Within LAK, rock-salt OSr is found to have an elastic stiffness constant C33 of 184 GPa, an elastic stiffness constant C44 of 57.2 GPa and an elastic stiffness constant C66 of 57.2 GPa. As measured, it has a C44 of 56 GPa (NaCl type, single crystal, 298 K).

Within MS2, olivine-type Cd2GeO4 is found to have a volume per atom of 13.7 A^3/atom. Experimentally, Cd2GeO4 (Pnma) has a volume of 13.54 Å³/atom (diffraction).

BrNaO3 (P2_13, #198) was studied in MS2, where its heat of formation equals -0.59 eV atom⁻¹. In experiments on it, the formation enthalpy is -334.1 kJ/mol (298.15 K, National Bureau of Standards evaluation of thermochemical measurements).

Within AM05, colquiriite AlCaF6Li is found to have a lattice parameter a of 5.038 Å and a lattice parameter c of 9.678 Å. When it is measured, a = 5.008, c = 9.643 Å.

CdCl2-type NiI2 (R-3m) was studied in GGA-PBE, where its high-frequency dielectric constant equals 7.78.

Within rVV10, InO4V (Cmcm, #63) is found to have a lattice parameter a of 5.823 Å, a unit-cell edge length b of 8.588 Å and a lattice parameter c of 6.720 Å. In experiments on it, a = 5.733, b = 8.501, c = 6.559 Å (powder XRD, on the paper's own axes).

wittichenite BiCu3S3 was studied in r²SCAN+D4, where its heat of formation equals -0.29 eV atom⁻¹. In experiments on it, the formation enthalpy is -209.9 kJ/mol (powder, 298 K, EMF with solid electrolyte).

Within r²SCAN+rVV10, CsCl-type IrLu is found to have a site-resolved spin magnetic moment of Ir of 0.00 μ_B.